- SiCP₂ (No. 10): r2SCAN mass density 3.062 g/cm³, average nearest-neighbor distance 1.907 angstrom
- Ga4SnSe8 (R3m): r2SCAN mass density 5.532 g/cm³, average nearest-neighbor distance 2.502 angstrom, a-axis lattice constant 7.560 angstrom, unit-cell parameter c 18.73 angstrom, average distance from the Ga site to its first coordination shell 2.599 angstrom
- TiZr₂Rh₄Zn (No. 166): r2SCAN mass density 9.191 g/cm³, average nearest-neighbor distance 2.672 angstrom, a-axis lattice constant 4.490 angstrom, unit-cell parameter c 21.96 angstrom, average of the 8 shortest interatomic distances from the Ti site 2.685 angstrom
- Ca4P2BrCl (I-4): r2SCAN mass density 2.046 g/cm³, average nearest-neighbor distance 2.766 angstrom, a-axis lattice constant 6.334 angstrom, unit-cell parameter c 13.66 angstrom, average of the 2 shortest interatomic distances from the Ca site 2.714 angstrom
- Mn₃Ga₅ (No. 47): r2SCAN mass density 7.251 g/cm³, average nearest-neighbor distance 2.685 angstrom, a-axis lattice constant 3.845 angstrom, b 3.886 angstrom, unit-cell parameter c 7.868 angstrom, average of the 12 shortest interatomic distances from the Mn site 2.749 angstrom
- Y₂Si₂O₇ (No. 227), -1% axial strain in the [110] direction: r2SCAN mass density 5.191 g/cm³, average nearest-neighbor distance 1.890 angstrom, shortest bond length from Y to its first coordination sphere 2.078 angstrom, d_max from Y to its first coordination shell 2.080 angstrom, average strain perpendicular to the loading direction 0.261 % [measured: unstrained Y2Si2O7 (keiviite, monoclinic, thortveitite group, C2/m): density = 4.05 g/cm³]
- Li₂SnI₄ (No. 2), P1̄ atomic arrangement: PBEsol mass density 4.713 g/cm³, average nearest-neighbor distance 2.962 angstrom, a-axis lattice constant 8.151 angstrom, b 8.242 angstrom, unit-cell parameter c 8.617 angstrom
- RbKBa₂Sb₂ (No. 187): r2SCAN mass density 4.463 g/cm³, average nearest-neighbor distance 3.578 angstrom, a-axis lattice constant 6.070 angstrom, unit-cell parameter c 14.99 angstrom, average of the 14 shortest interatomic distances from the Rb site 3.953 angstrom
- CrAl (No. 227), +3% (110) biaxial strain: PBEsol mass density 4.988 g/cm³, average nearest-neighbor distance 2.511 angstrom, shortest bond length from Al to its first coordination sphere 2.551 angstrom, d_max from Al to its first coordination shell 2.602 angstrom, ε⊥ (normal to the (110) plane) -2.148 %
- Hf3SnO8 (P-4m2): r2SCAN mass density 9.756 g/cm³, average nearest-neighbor distance 2.040 angstrom, a-axis lattice constant 3.561 angstrom, unit-cell parameter c 10.50 angstrom, average of the 4 shortest interatomic distances from the Sn site 2.046 angstrom
- Ti₃VAl₂N₂ (No. 164), P3̄m1-type order, 0% pairs of dissimilar atoms: r2SCAN mass density 4.518 g/cm³, average nearest-neighbor distance 2.235 angstrom, a-axis lattice constant 2.953 angstrom, unit-cell parameter c 26.92 angstrom
- Na2GeSSe2 (Cmc21): r2SCAN mass density 3.122 g/cm³, average nearest-neighbor distance 2.467 angstrom, a-axis lattice constant 13.90 angstrom, b 7.883 angstrom, unit-cell parameter c 5.993 angstrom, average of the 4 shortest interatomic distances from the Na site 2.917 angstrom
- ScPb₂TaO₆ (No. 14), 6 GPa: HSE06 mass density 9.470 g/cm³, average nearest-neighbor distance 2.099 angstrom, shortest Pb–X distance (X any atom) 2.532 angstrom
- IrCu₅ (No. 65): PBEsol mass density 11.87 g/cm³, average nearest-neighbor distance 2.518 angstrom, a-axis lattice constant 3.694 angstrom, b 10.62 angstrom, unit-cell parameter c 3.638 angstrom, average of the 12 shortest interatomic distances from the Cu site 2.560 angstrom
- Ru₂Ge (No. 189): r2SCAN mass density 10.67 g/cm³, average nearest-neighbor distance 2.423 angstrom, a-axis lattice constant 6.197 angstrom, unit-cell parameter c 3.858 angstrom, average distance from the Ru site to its first coordination shell 2.734 angstrom
- TiAlTa₂O₈ (No. 82): r2SCAN mass density 7.823 g/cm³, average nearest-neighbor distance 1.887 angstrom, a-axis lattice constant 4.868 angstrom, unit-cell parameter c 10.11 angstrom, average of the 8 shortest interatomic distances from the Ti site 2.254 angstrom
- NpNi₂Si₂ (No. 139): PBEsol mass density 9.479 g/cm³, average nearest-neighbor distance 2.424 angstrom, a-axis lattice constant 3.868 angstrom, unit-cell parameter c 9.618 angstrom, average of the 5 shortest interatomic distances from the Si site 2.303 angstrom [measured: a = 3.935, c = 9.466 Å (ThCr2Si2 type)]
- TiGeSe₄O₁₂ (No. 2): r2SCAN mass density 3.842 g/cm³, average nearest-neighbor distance 1.735 angstrom, a-axis lattice constant 5.147 angstrom, b 7.061 angstrom, unit-cell parameter c 7.475 angstrom, average of the 6 shortest interatomic distances from the Ge site 1.896 angstrom
- MgHgCd₂Te₄ (No. 160): HSE06 mass density 5.703 g/cm³, average nearest-neighbor distance 2.826 angstrom, a-axis lattice constant 4.629 angstrom, unit-cell parameter c 45.20 angstrom, average of the 4 shortest interatomic distances from the Cd site 2.839 angstrom
- SrNiS3 (P63/mmc): r2SCAN mass density 3.970 g/cm³, average nearest-neighbor distance 2.459 angstrom, a-axis lattice constant 6.396 angstrom, unit-cell parameter c 5.726 angstrom, average of the 2 shortest interatomic distances from the S site 2.274 angstrom
- CsRbAs2O5 (P1): PBEsol mass density 4.319 g/cm³, average nearest-neighbor distance 2.017 angstrom, a-axis lattice constant 5.136 angstrom, b 6.369 angstrom, unit-cell parameter c 6.384 angstrom, average of the 5 shortest interatomic distances from the As site 1.972 angstrom
- LaBiAl₂O₆ (No. 44): r2SCAN mass density 7.538 g/cm³, average nearest-neighbor distance 1.985 angstrom, a-axis lattice constant 5.371 angstrom, b 7.542 angstrom, unit-cell parameter c 5.414 angstrom, average of the 6 shortest interatomic distances from the Al site 1.909 angstrom
- beta-FeB (Pnma): r2SCAN mass density 6.791 g/cm³, average nearest-neighbor distance 1.956 angstrom, a-axis lattice constant 5.488 angstrom, b 2.918 angstrom, unit-cell parameter c 4.071 angstrom, average of the 6 shortest interatomic distances from the Fe site 2.159 angstrom [measured: density = 6.75 g/cm³, a = 5.493 Å (polycrystal, XRD, on the paper's own axes)]
- Ga₄SbBi₃ (No. 160): r2SCAN mass density 6.836 g/cm³, average nearest-neighbor distance 2.713 angstrom, a-axis lattice constant 4.452 angstrom, unit-cell parameter c 43.63 angstrom, average of the 4 shortest interatomic distances from the Sb site 2.694 angstrom